Calculated properties

crystal; symmetry; case; method; volume [Å³/atom]; experimental value
PdCo; P-6m2, No. 187; +1.5% uniaxial strain along [0001]; DFT-r2SCAN; 13; -
Al2NP; P3m1, No. 156; -1.2% biaxial strain in the (0001) plane; PET-OMat-S (machine-learned potential); 15; -
CrLu2NdSe6; P21/m, No. 11; -; DFT-PBE; 24; -
ordered Hf0.5Ti0.5O2; Cm, No. 8; +1% biaxial strain in the (010) plane; DFT-PBE; 14; -
CoFe2CrTi4; R3m, No. 160; -; SevenNet-0 (machine-learned potential); 13; -
MoW2VSi8; P2/m, No. 10; +1% biaxial strain in the (010) plane; DFT-r2SCAN; 13; -
Pt2CoFe2; I4mm, No. 107; -; PET-OMat-S (machine-learned potential); 13; -
BiO2; P42/mnm, No. 136; -; MACE-MPA-0 (machine-learned potential); 16; BiO2 (P21/m): volume = 23.80 Å³/atom (298 K, diffraction)
ordered Mg0.5Zn0.5O; P3m1, No. 156; -; rigid-ion Morse (force field); 12; -
ordered Hf0.25Ti0.75Si; Pm, No. 6; -; MACE-MPA-0 (machine-learned potential); 15; -
BiScMg2O6; P4/mmm, No. 123; -; DFT-PBE; 14; -
PtW2; Fm-3m, No. 225; -; DFT (LDA); 18; -
ordered Si0.75Ge0.25O2; P1, No. 1; -; DFT-PBEsol; 18; -
cubic BaZrO3; Pm-3m; -; AM05; 15; volume = 14.73 Å³/atom (diffraction)
W3MoS8; P-6m2; +3% biaxial strain in the (0001) plane; PET-OMAD-S+D3(BJ) (machine-learned potential); 17; -
ordered Hf0.25Ti0.75O2; C222, No. 21; -; DFT-PBE; 12; -
In2NAs; P3m1, No. 156; -0.75% biaxial strain in the (0001) plane; PET-OMat-S (machine-learned potential); 22; -
ordered Ge0.25Si0.75; C2, No. 5; -3% biaxial strain in the (001) plane; DFT-PBEsol; 21; -
Ni6CoMn; P4/mmm, No. 123; -0.8% biaxial strain in the (001) plane; PET-OMat-S (machine-learned potential); 11; -
TaP; I41md, No. 109; -; DFT-PBE; 16; -
HgS; P63mc, No. 186; -; Stillinger-Weber (force field); 25; HgS (F-43m): volume = 25.05 Å³/atom (diffraction)
51R-SiC; R3m, No. 160; +4.5% biaxial strain in the (0001) plane; DFT-PBE; 11; unstrained SiC (51-layer polytype, R3m): volume = 10.34 Å³/atom (diffraction)
Mo5ZrN6; C2/m, No. 12; +1.6% biaxial strain in the (001) plane; DFT-PBEsol; 10; -
MgGeO2; Pmn21, No. 31; -; DFT-PBEsol; 16; -